Calculated properties

With r2SCAN, we obtain for Mg2Cd2SSeTe2 in Pmm2, No. 25 (+0.5% biaxial strain in the (001) plane) a volume per atom of 29.9 A^3/atom.

Calculations on MoVC2 in R-3m, No. 166 with LDA yield a volume per atom of 9.3 A^3/atom.

With r2SCAN+D4, we obtain for trigonal Te a volume per atom of 34.6 A^3/atom. When it is measured, the volume is 33.77 Å³/atom (diffraction).

Calculations on HfZr3Se8 in P-3m1 (+0.8% biaxial strain in the (0001) plane) with PET-OMat-S+D3(BJ) (machine-learned potential) yield a volume per atom of 24.7 A^3/atom.

With SevenNet-0 (machine-learned potential), we obtain for KMgBiH6 in P3m1, No. 156 (remark: doubtful: it relaxed to a cell whose proportions differ from the given one's by over 8%) a volume per atom of 13.4 A^3/atom.

Calculations on Zn2SiO4 in I4/mmm, No. 139 with PBE yield a volume per atom of 9.5 A^3/atom. As measured, Zn2SiO4 (R-3) has a volume of 12.42 Å³/atom (diffraction).

Calculations on SiSn in R3m, No. 160 with PBEsol yield a volume per atom of 26.9 A^3/atom.

With PBEsol, we obtain for Cd2SO in P4/mmm, No. 123 a volume per atom of 16.4 A^3/atom.

Calculations on YGaAl2N4 in C2/m, No. 12 with LDA yield a volume per atom of 9.9 A^3/atom.

Calculations on CuGaOTe in P3m1, No. 156 with PBE+U yield a volume per atom of 19.1 A^3/atom.

With PET-OMat-S (machine-learned potential), we obtain for ZrSnS4 in P-4m2 a volume per atom of 22.1 A^3/atom.

Calculations on TaNb3O8 in C2/m (at 5 GPa) with BLYP yield a volume per atom of 12.1 A^3/atom.